Simulation summary

| Crystal | Symmetry | Case | experimental value | Functional | Mean atomic volume [Å^3/atom] |
|---|---|---|---|---|---|
| 4H-silicon carbide | P63mc, hexagonal | +0.5% isotropic strain within the (10-10) plane | unstrained SiC (R3m): volume = 10.35 Å³/atom (diffraction) | Tersoff (force field) | 10 |